We ran RPBE on AuIn2Sn2 [Aea2] (+4.5% biaxial strain in the (001) plane, other dimensions held) (remark: doubtful) and found that its average DOS within approximately ±0.2 eV of the Fermi level is 0.485 states/eV per atom.
When tetragonal SnSi4Ge5 [I-4, tetragonal] (uniaxially strained by -1% along [100]) is calculated with r2SCAN, the reciprocal of the direction-averaged inverse hole effective mass is 0.154 m₀, the strain energy E_s is 0.892 meV atom⁻¹ and the σ_uniaxial (tensile > 0) is -1.185 GPa.
When half-Heusler LaPtBi is calculated with SevenNet-0 (machine-learned potential), the enthalpy of formation is -1.06 eV per atom.
We ran WC on monoclinic Cs5RbBr6 [P2/m, monoclinic] and found that its VRH shear modulus G is 10.88 GPa and its VRH Young's modulus is 27.08 GPa.
We ran PET-OMat-S (machine-learned potential) on trigonal HgMg5Se2Te4 [P3m1, trigonal] and found that its elastic stiffness coefficient c44 is 10.62 GPa, its Hill-averaged Poisson ratio is 0.349, its v_L (polycrystal) is 3.552 km/s, its polycrystalline shear wave velocity is 1.712 km/s and its Debye characteristic temperature from elastic data is 179.6 K.
When rhombohedral Bi4Se3 [R-3m, rhombohedral] is calculated with PBEsol, the enthalpy of formation is -0.27 eV per atom.
We ran BLYP on W2MoN3 [Amm2] (-3% biaxial strain in the (010) plane) and found that its volume is 10.4 Å^3/atom.
When Co3PdGeSi3 [Pm] is calculated with revPBE, the enthalpy of formation is -0.37 eV per atom.
We ran WC on monoclinic Al4PN3 [Cm, monoclinic] (remark: doubtful: the gap is so narrow that the bands may be inverted) and found that its reciprocal of the direction-averaged inverse hole effective mass is 0.387 m₀.
We ran MACE-MPA-0 (machine-learned potential) on a freestanding sheet of GaSe (-3% in-plane uniaxial strain perpendicular to the shortest lattice vector) and found that its strain energy E_s is 5.846 meV atom⁻¹ and its uniaxial stress (tension positive) is -2.002 N/m.
Experiment gives SiO2 (P3221) a volume of 12.55 Å³/atom (diffraction). We ran SCAN on hexagonal SiO2 [P6322, hexagonal] and found that its volume is 15.7 Å^3/atom.
When rhombohedral Ge2SSe [R-3m, rhombohedral] is calculated with SevenNet-0 (machine-learned potential), the elastic stiffness coefficient c44 is 60.88 GPa, the Hill-averaged Poisson ratio is 0.262, the v_L (polycrystal) is 4.529 km/s, the polycrystalline shear wave velocity is 2.573 km/s and the Debye characteristic temperature from elastic data is 305.3 K.
When monoclinic Ga6N5P [Cm, monoclinic] is calculated with GFN1-xTB (tight binding), the VRH shear modulus G is 45.42 GPa and the VRH Young's modulus is 115.9 GPa.
We ran PBEsol on MnFeCo2Ni4 [Pmm2] and found that its lattice parameter a is 3.477 angstrom, its b is 3.491 angstrom, its lattice parameter c is 6.991 angstrom, its volumetric mass density is 9.068 g/cc and its mean nearest-neighbour (NN) spacing is 2.451 angstrom.
We ran r2SCAN on monoclinic NaTi2VF11 [C2/m, monoclinic] and found that its calculated E_g sampled on the k-grid (possibly larger than the full-zone gap, set to 0 when less than 0.1 eV) is 0.35 eV.
When rhombohedral InBN2 [R3m, rhombohedral] is calculated with GW (G0W0@PBE), the calculated minimum direct band gap is 1.515 eV.
When orthorhombic Sn3Ge3Si4 [Imm2, orthorhombic] (+3.6% biaxial strain in (100), no Poisson relaxation) is calculated with PBE, the mean nearest-neighbour (NN) spacing is 2.571 angstrom, the shortest Sn–neighbor distance in the first coordination shell is 2.649 angstrom and the first-shell Sn bond distance (max.) is 2.718 angstrom.
When tetragonal Th3Ge2 [P4/mbm, tetragonal] (ε_biax = -1.5% in the (001) plane) is calculated with PBEsol (remark: without LO-TO splitting), the ω_max(Γ) is 207 cm⁻¹.
When BaNi2GeSi [I4mm] is calculated with PBE, the volume is 20.3 Å^3/atom.
When Ge3Si3N8 [P-6] (+1.5% uniaxial strain along [1-100]) is calculated with PBEsol, the lattice parameter c is 3.001 angstrom, the volumetric mass density is 4.245 g/cc, the mean nearest-neighbour (NN) spacing is 1.775 angstrom, the shortest Ge–neighbor distance in the first coordination shell is 1.833 angstrom, the first-shell Ge bond distance (max.) is 1.874 angstrom and the average strain perpendicular to the loading direction is -0.432 %.
When rhombohedral AgAl7 [R-3m, rhombohedral] is calculated with PET-OMat-S (machine-learned potential), the elastic stiffness coefficient c44 is 27.86 GPa, the Hill-averaged Poisson ratio is 0.340, the v_L (polycrystal) is 5.475 km/s, the polycrystalline shear wave velocity is 2.699 km/s and the Debye characteristic temperature from elastic data is 353.9 K.
When a freestanding sheet of Ge4NH4Br is calculated with PBE (remark: doubtful), the IP is 4.45 eV.
We ran PBEsol on trigonal InGa2N2As [P3m1, trigonal] and found that its enthalpy of formation is -0.14 eV per atom.
We ran r2SCAN on rhombohedral HfSiC2 [R3m, rhombohedral] (remark: doubtful: the cell is unstable against strain in DFT) and found that its elastic stiffness coefficient c44 is 2.66 GPa and its Hill-averaged Poisson ratio is 0.398.